| formula | symmetry | case | theory | remark | result | expt. |
|---|---|---|---|---|---|---|
| perovskite YLaO3 | - | under biaxial strain of -2.4% in the (001) plane | HSE06 | - | calculated smallest direct gap 6.265 eV | - |
| Na2AsPS4 | P1 | ε_[001] = -1%, uniaxial | r²SCAN0 | - | calculated smallest direct gap 3.169 eV | - |
| Sn3Ti2S7Se3 | P3m1 | ε_[11-20] = -1.5%, uniaxial | r²SCAN+D3(BJ) | - | calculated smallest direct gap 0.329 eV | - |
| kesterite SnZnCu2S4 | - | ε_[001] = -4.5%, uniaxial | B1WC | - | calculated smallest direct gap 1.162 eV | - |
| TiMgO3 | C2/m | - | evGW@r²SCAN | - | calculated smallest direct gap 7.825 eV | TiMgO3 (R-3): band gap = 3.7 eV (298 K) |
| chalcopyrite CdGeAs2 | I-42d | ε_[110] = -3%, uniaxial | SCAN | doubtful: the gap is so narrow that the bands may be crossed or inverted | calculated smallest direct gap 0.048 eV | unstrained CdGeAs2 (I-42d): band gap = 0.57 eV |
| LiAgNaSb | P63mc | (0001) biaxial strain, ε_∥ = +1%, ε_⊥ = 0 | PBEsol0 | - | calculated smallest direct gap 1.041 eV; energy relative to the unstrained cell 0.982 meV/atom; mean in-plane stress, positive in tension 0.957 GPa | - |
| ordered Ge0.5Si0.5C | P-4m2 | (001) biaxial strain, ε_∥ = +3%, ε_⊥ = 0 | HSE06 | - | calculated smallest direct gap 2.565 eV | - |